We ran mBJ on zircon-type CrCaO4 (+0.75% biaxial strain parallel to (001)) (remark: doubtful) and found that its reciprocal of the direction-averaged inverse hole effective mass is 6.293 m0.
When MgScSe2I (I-4m2) (+0.75% shear strain between [001] and [100]) is calculated with GLLB-SC, the computed electronic band gap is 3.70 eV.
When K4OI2 (I4/mmm) (-1% biaxial strain in the (100) plane) is calculated with PBE, the computed minimum direct energy gap is 1.256 eV.
When Ti3Se4 (C2/m) (+4.5% shear strain between [001] and [010]) is calculated with PBEsol, the D(E) averaged from about 0.2 eV below to about 0.2 eV above EF is 0.844 states/eV per atom, the max. atomic spin moment ms is 0.000 Bohr magnetons, the strain energy is 5.965 meV/atom and the shear stress is 2.270 GPa.
We ran SevenNet-l3i5 (machine-learned potential) on Zr2PbBaO6 (Pmm2) and found that its atomic volume is 15.4 Å³ per atom.
When FeLi2O3 (Cmc21) (+1% biaxial strain parallel to (100)) is calculated with PBEsol0, the max. atomic spin moment ms is 3.311 Bohr magnetons.
We ran RPBE on 4H-SiC (P63mc) (at 6 GPa) and found that its atomic volume is 10.4 Å³ per atom. When SiC (R3m) at ambient pressure is measured, the volume is 10.35 Å³/atom (diffraction).
We ran LDA on hexagonal Li3Sb and found that its Hill shear modulus is 27.13 GPa, its Hill Young's modulus EH is 63.74 GPa, its elastic constant C11 is 83.98 GPa, its elastic constant C12 is 17.95 GPa and its elastic constant C13 is 2.06 GPa.
We ran MACE-MPA-0 (machine-learned potential) on SiSn (P63/mmc) and found that its atomic volume is 23.1 Å³ per atom.
We ran PBEsol on WZr4C5 (R-3m) (-1.5% strain applied along the [0001] axis) and found that its atomic volume is 12.1 Å³ per atom.
When ScGaO3 (C2/m) is calculated with PBEsol (remark: doubtful), the reciprocal of the direction-averaged inverse hole effective mass is 1.401 m0.
We ran PBEsol on Zn17Y2 (R-3m) (-1.2% strain applied along the [0001] axis) and found that its average lateral strain is 0.235 %.